| formula | symmetry | system | method | result | experimental value |
|---|---|---|---|---|---|
| hexagonal PW | P-6m2 | substitutional S impurity at the P site, S doping level: 5.56% | DFT-PBEsol | lattice parameter a 3.215 Å; unit cell dimension c 3.193 Å; average bond length at the dopant site (6 nearest neighbors) 2.446 Å; change in average atomic volume -0.062 % | - |
| Mg5Zn2O7 | I4/mmm | - | DFT-PBE | lattice parameter a 3.025 Å; unit cell dimension c 29.89 Å | - |
| tetragonal O₂Ti | I4₁/amd | substitutional In impurity at the Ti site, doped at 1 in 8, biaxially strained by +2.4% in the (001) plane | DFT-PBEsol | lattice parameter a 6.042 Å; unit cell dimension c 8.328 Å; average bond length at the dopant site (4 nearest neighbors) 2.020 Å; change in average atomic volume 3.777 % | - |
| LaAl2Ge2 | P-3m1 | - | DFT-PBE | lattice parameter a 4.337 Å; unit cell dimension c 7.012 Å | a = 4.297, c = 7.013 Å (powder, X-ray diffraction) |
| Pd6GeSi2 | P31m | - | DFT-r2SCAN | lattice parameter a 6.546 Å; unit cell dimension c 3.519 Å | - |
| rhombohedral GeSb₂Te₄ | R3m | substitutional I impurity at the Te site (next to 3 Ge and 3 Sb), I doping level: 25% | rev-vdW-DF2 | lattice parameter a 4.469 Å; unit cell dimension c 39.50 Å; average bond length at the dopant site (6 nearest neighbors) 3.335 Å; change in average atomic volume 4.339 % | - |
| monoclinic HfMo₂Si₄Ti | C2/m | - | DFT-r2SCAN | lattice parameter a 12.73 Å; b 4.074 Å; unit cell dimension c 4.761 Å; volumetric mass density 7.197 g/cm³; nearest-neighbor distance averaged over all atoms 2.530 Å; lattice parameter β (conventional cell) 97.57 deg | - |
| rhombohedral Al₃GaSb₄ | R3m | - | DFT-PBEsol | lattice parameter a 4.354 Å; unit cell dimension c 42.63 Å; volumetric mass density 4.540 g/cm³; nearest-neighbor distance averaged over all atoms 2.662 Å; minimum atomic pair distance r_min 2.650 Å | - |